Computed values

Q: What does r2SCAN give for c-boron arsenide?
A: The conduction-band effective mass is 0.29 m₀.

Q: What does r2SCAN give for ordered In0.5Sc0.5N [R3m, no. 160]?
A: The conduction-band effective mass is 0.22 m₀.

Q: What does r2SCAN give for ClRbS3 [R3m, no. 160] (remark: doubtful)?
A: The conduction-band effective mass is 2.82 m₀.

Experimentally, unstrained Cu2O (cuprite, Pn-3m) has an electron mass of 0.99 m_e.
Task: estimate the MS2 result for copper(I) oxide [Pn-3m, no. 224] (+1% biaxial (001) strain at constant perpendicular cell length).
Answer: conduction-band effective mass 0.98 m₀

Measurements on SiC (α, P63mc) at ambient pressure find an electron mass of 0.6 m_e (averaged effective mass).
Task: estimate the GFN1-xTB (tight binding) result for silicon carbide [P3m1, no. 156] (5 GPa).
Answer: conduction-band effective mass 0.60 m₀

Task: estimate the PBE+D3 result for antifluorite lithium telluride (under uniaxial strain of +2.4% in the [111] direction, other dimensions fixed) (remark: doubtful).
Answer: conduction-band effective mass 0.31 m₀

When unstrained PbSe (Fm-3m) is measured, the electron mass is 0.3 m_e (average weighted mass).
Q: What does PBEsol give for rock salt lead(II) selenide (biaxially strained by +0.75% in the (001) plane) (remark: doubtful: the gap is so narrow that the bands may be inverted)?
A: The conduction-band effective mass is 0.10 m₀.

Q: What does PBEsol give for ordered LiMg0.25Zn0.75As [P-43m, no. 215]?
A: The conduction-band effective mass is 0.07 m₀.

Experimentally, unstrained InP (zincblende, F-43m) has an electron mass of 0.077 m_e (300 K).
Q: What does GLLB-SC give for zinc-blende InP [F-43m] (-2.25% uniaxial strain along [001])?
A: The conduction-band effective mass is 0.08 m₀.

Q: What does LDA give for ordered K1.75Na0.25S [P-43m, no. 215]?
A: The conduction-band effective mass is 0.34 m₀.

Experimentally, CdF2 (Fm-3m) has an electron mass of 0.4 m_e.
Q: What does WC give for cubic cadmium(II) fluoride?
A: The conduction-band effective mass is 0.37 m₀.

Task: estimate the LAK result for rock salt magnesia (+1.6% [001] uniaxial strain).
Answer: conduction-band effective mass 0.37 m₀

Task: estimate the WC result for ClCsO3 [R3m, no. 160].
Answer: conduction-band effective mass 1.40 m₀

As measured, TlCl (phase not stated) has an electron mass of 0.551 m_e (polaron mass, at 5 K or lower, cyclotron resonance).
Task: estimate the PBE result for thallium(I) chloride [Fm-3m, no. 225].
Answer: conduction-band effective mass 0.37 m₀

Experimentally, GaP (F-43m) has an electron mass of 0.25 m_e (n-type, cyclotron mass, B along [100], pulsed-field cyclotron resonance).
Q: What does revTPSS give for cubic gallium(III) phosphide (biaxially strained by +0.8% in the (001) plane)?
A: The conduction-band effective mass is 0.31 m₀.

Task: estimate the PBEsol+D3(BJ) result for chalcopyrite CuGaTe2 [I-42d].
Answer: conduction-band effective mass 0.05 m₀

Q: What does LDA give for Al2GaN3 [I4/mmm, no. 139] (biaxially strained by -1.5% in the (100) plane)?
A: The conduction-band effective mass is 0.48 m₀.

Task: estimate the PBEsol result for KO2Rh [R-3m, no. 166].
Answer: conduction-band effective mass 1.01 m₀

Task: estimate the SCAN result for GeSiC2 [R3m] (+2.4% biaxial strain in the (0001) plane, other dimensions held).
Answer: conduction-band effective mass 0.33 m₀

Q: What does LDA give for cristobalite-like boron phosphate?
A: The conduction-band effective mass is 0.66 m₀.

When unstrained ZnS (P63mc) is measured, the electron mass is 0.28 m_e (experimental value quoted from Madelung's 1992 compilation).
Task: estimate the PBEsol result for wurtzite ZnS [P63mc] (-3% biaxial strain in the (0001) plane).
Answer: conduction-band effective mass 0.18 m₀

Task: estimate the PBEsol result for AlGa2N3 [P3m1, no. 156] (biaxially strained by +1% in the (0001) plane).
Answer: conduction-band effective mass 0.19 m₀

Experimentally, CdSe (F-43m) has an electron mass of 0.119 m_e (film, doped, 10.5 nm, 4.2 K, cyclotron resonance).
Task: estimate the PBEsol result for cubic cadmium selenide [F-43m, no. 216] (biaxially strained by +1.6% in the (111) plane).
Answer: conduction-band effective mass 0.05 m₀

As measured, SiO2 (amorphous) has an electron mass of 0.5 m_e (film, tunnelling effective mass, thermally grown thin oxide, Fowler-Nordheim tunnelling).
Task: estimate the PBEsol result for β-cristobalite SiO2 [I-42d] (at 8 GPa).
Answer: conduction-band effective mass 0.48 m₀